DFT results

Task: estimate the r2SCAN meta-GGA result for C8H28F10N4O2Ti2 [P21/c] (at 2.5 GPa) (remark: not the ground state; without LO-TO splitting).
Answer: ω_max(Γ) 3561 1/cm

Q: What does PET-OMat-S (machine-learned potential) give for FeIr3Pd3 [Cm] (remark: not the ground state; without LO-TO splitting)?
A: The ω_max(Γ) is 215 1/cm.

Task: estimate the vdW-DF2 result for Au2BaF2S2Sr [P4mm] (remark: without LO-TO splitting).
Answer: ω_max(Γ) 282 1/cm

In experiments on unstrained CsO2 (I4/mmm), the highest zone-centre phonon is 1137 cm⁻¹ (300 K, Raman).
Q: What does PET-OMat-S (machine-learned potential) give for tetragonal CsO2 [I4/mmm] (+2.4% biaxial strain in the (001) plane, other dimensions held) (remark: without LO-TO splitting)?
A: The ω_max(Γ) is 1155 1/cm.

Task: estimate the MACE-MPA-0 (machine-learned potential) result for AgAlO4Ti [I-4] (remark: without LO-TO splitting).
Answer: ω_max(Γ) 878 1/cm

Q: What does DFT (PBEsol) give for Ag2AlAuSc4 [R-3m] (remark: without LO-TO splitting)?
A: The ω_max(Γ) is 280 1/cm.

Q: What does r²SCAN+D3(BJ) give for C3H20N4S10 [Fmm2] (remark: without LO-TO splitting)?
A: The ω_max(Γ) is 3216 1/cm.

Task: estimate the rVV10 result for C6H2F4O2 [P21/c] (remark: without LO-TO splitting).
Answer: ω_max(Γ) 3276 1/cm

Task: estimate the vdW-DF-C09 result for NaO2Ta [P63/mmc] (remark: without LO-TO splitting).
Answer: ω_max(Γ) 665 1/cm

Q: What does PET-OMat-S (machine-learned potential) give for AlCoRu2 [P4/mmm] (remark: without LO-TO splitting)?
A: The ω_max(Γ) is 356 1/cm.

Task: estimate the PET-OMAD-S (machine-learned potential) result for Ag3Au2 [Immm] (remark: without LO-TO splitting).
Answer: ω_max(Γ) 155 1/cm

Q: What does MACE-MPA-0+D3(BJ) (machine-learned potential) give for Cd2Hg3ZnS6 [Cm] (remark: without LO-TO splitting)?
A: The ω_max(Γ) is 298 1/cm.